Computed values

Cr4ZrSe8 (space group P-3m1), biaxially strained by +0.75% in the (0001) plane
functional: DFT (PBEsol)
a-axis lattice constant: 7.148 angstrom
lattice parameter c: 5.759 angstrom
mass density: 6.066 g/cm^3
mean nearest-neighbour (NN) spacing: 2.518 angstrom
shortest center-to-vertex distance in the Zr coordination polyhedron: 2.679 angstrom
longest Zr–X distance (X = first-shell neighbor): 2.880 angstrom

TiPtGe (space group P4/nmm), +2.25% biaxial strain in the (001) plane
functional: LDA (VWN)
N(E) within ~0.2 eV of E_F: 0.430 states/eV per atom

Ag5Au3 (space group P2/m)
functional: N12
ΔE_f: -0.04 eV atom⁻¹

MgCo6GaC2 (space group Fm-3m), no spin
functional: r2SCAN meta-GGA
volume: 10.3 Å3/atom

La2Ir3CuZn4 (space group P-4m2)
functional: r2SCAN meta-GGA
remark: doubtful
N(E) within ~0.2 eV of E_F: 0.365 states/eV per atom

RhNi3Al4 (space group P4/mmm)
functional: HSE06 hybrid DFT
incompressibility: 181 GPa

NiSi2 (space group Fm-3m), +0.75% biaxial strain in the (001) plane
functional: SevenNet-l3i5 (machine-learned potential)
volume: 13.4 Å3/atom
measured: unstrained NiSi2 (Fm-3m): volume = 13.17 Å³/atom (diffraction)

ErTi2Ga4 (space group I4/mmm), biaxially strained by +0.5% in the (001) plane
functional: PBEsol+DMFT
remark: 4f levels left out
theoretical band gap: 0.00 eV

AuPd3 (space group Cmmm), pressurized to 1.5 GPa
functional: MACE-MPA-0 (machine-learned potential)
volume: 15.9 Å3/atom

CoPtSe4 (space group P2/m)
functional: HSEsol
N(E) within ~0.4 eV of E_F: 0.250 states/eV per atom

Ca3BeN2O (space group P4/mmm)
functional: PBEsol+U
CBM effective mass: 0.34 mₑ

PdPt2Ni8 (space group C2/m)
functional: DFT (PBEsol)
average of the 12 shortest interatomic distances from the Pd site: 2.550 angstrom

Li3NbO4 (space group I-42m)
functional: MACE-MPA-0+D3(BJ) (machine-learned potential)
polycrystalline shear modulus in the Voigt-Reuss-Hill approximation: 32.05 GPa
aggregate Young's modulus Y (VRH): 82.87 GPa
C11: 87.27 GPa
C12: 55.08 GPa
C13: 54.84 GPa
C33: 96.97 GPa

Sc2CoGa (space group P4/mmm)
functional: MACE-MPA-0 (machine-learned potential)
remark: without LO-TO splitting
highest phonon wavenumber at q = 0 (without LO–TO splitting): 218 cm^-1

C26H10N4Te4 (space group P-1)
functional: HSE06+D3(BJ)
remark: doubtful
CBM effective mass: 1.38 mₑ

rutile SnO2 (space group P42/mnm), +1.5% shear, axes [110] and [001]
functional: PET-OMat-S (machine-learned potential)
elastic strain energy: 0.778 meV atom⁻¹
shear stress σ_s: 1.300 GPa

RbTlSc2Se4 (space group P-6m2)
functional: HSE06 hybrid DFT
theoretical band gap: 1.92 eV

Ta3BC3 (space group Imm2)
functional: r2SCAN+SOC
N(E) within ~0.2 eV of E_F: 0.290 states/eV per atom

MgHgZn2O4 (space group I-42m)
functional: r2SCAN meta-GGA
ΔE_f: -1.60 eV atom⁻¹

PdCu4Ni2 (space group P-1)
functional: SCAN+rVV10
remark: doubtful: it includes the strain energy of another functional's geometry
ΔE_f: 0.02 eV atom⁻¹

Cu2In3Sb2 (space group C2/m)
functional: DFT (PBEsol)
volume: 21.5 Å3/atom

GaCoF6 (space group R-3), at 7.5 GPa
functional: DFT (PBEsol)
N(E) within ~0.2 eV of E_F: 0.732 states/eV per atom
spin polarization P close to the Fermi level: -100 %
highest spin moment of any atom: 3.109 Bohr magnetons

Co2PdPtNi5 (space group P-1), P-1-ordered, unlike-pair fraction 0%
functional: DFT (PBEsol)
remark: doubtful: it relaxed to a cell whose proportions differ from the given one's by over 8%
net spin moment: 0.85 Bohr magnetons per atom

Mn2PtPdNi4 (space group Pmm2)
functional: DFT (PBEsol)
net spin moment: 1.18 Bohr magnetons per atom

RuBi2 (space group C2/m)
functional: LDA (VWN)
N(E) within ~0.2 eV of E_F: 0.633 states/eV per atom

Ba3NiRu2Ir3As6 (space group F222), biaxially strained by -1.2% in the (100) plane
functional: HISS
theoretical band gap: 0.00 eV

TaNbVWTe8 (space group Cm)
functional: rVV10
N(E) within ~0.4 eV of E_F: 0.554 states/eV per atom
spin polarization P close to the Fermi level: -7.73 %
highest spin moment of any atom: 1.219 Bohr magnetons

Pb3Fe2O4Cl2 (space group I4/mmm)
functional: BEEF-vdW
net spin moment: 0.66 Bohr magnetons per atom

Fe3Al2Sn (space group P-3m1)
functional: PBEsol+SOC
N(E) within ~0.2 eV of E_F: 1.010 states/eV per atom
highest spin moment of any atom: 0.443 Bohr magnetons
maximum magnitude of the site-projected orbital moment: 0.027 Bohr magnetons

Sr2IrO4 (space group P2/m)
functional: vdW-DF-cx
net spin moment: 0.13 Bohr magnetons per atom
measured: Sr2IrO4 (K2NiF4 type): saturation moment per atom = 0.02 μB (in a saturating field, weak ferromagnetism of canted antiferromagnet, isothermal magnetisation)

ZnGd3O (space group R-3m)
functional: DFT (PBEsol)
mass density: 8.797 g/cm^3
mean nearest-neighbour (NN) spacing: 2.548 angstrom
a-axis lattice constant: 6.646 angstrom
lattice parameter c: 8.189 angstrom
average of the 12 shortest interatomic distances from the Zn site: 3.330 angstrom

Sr2Ni4Si3 (space group I-4m2), cell parameters taken from Sr2Pt4Si3
functional: DFT-LDA
net spin moment: 0.06 Bohr magnetons per atom